Calculated properties

1. Cs2KMnF6 (Fm-3m): B3LYP (remark: in the listed cell's axes, as a mean over any domains of the calculated I4/mmm structure) C11 59.2 GPa, C12 19.2 GPa, C13 19.2 GPa, C33 59.2 GPa, C44 14.4 GPa, C66 14.4 GPa
2. perovskite CoRbF3: vdW-DF-cx heat of formation -2.22 eV/atom
3. Ru4LaSb12 (#204): vdW-DF2 shear modulus of a randomly oriented polycrystal 38.4 GPa, orientation-averaged Young's modulus 97.1 GPa, Poisson's ratio of a randomly oriented polycrystal 0.262, C11 138 GPa, C12 33.2 GPa, C13 33.2 GPa; vs experiment: C11 = 167.6 GPa (single crystal, 77 K, ultrasound)
4. Ni12Yb2P7 (#174): r²SCAN+D3 spin moment of nickel 0.00 μ_B
5. BaTi4O9 (Pmmn): PBE+D3 heat of formation -3.11 eV/atom
6. TlGaTe2 (I4/mcm): DFT-LDA heat of formation -0.31 eV/atom
7. C15 Zn2Zr (#227): r²SCAN0 unit-cell parameter a 7.373 Å; vs experiment: a = 7.41 Å (cubic)
8. MgCs2Ge3Se8 (#19): AM05 heat of formation -0.72 eV/atom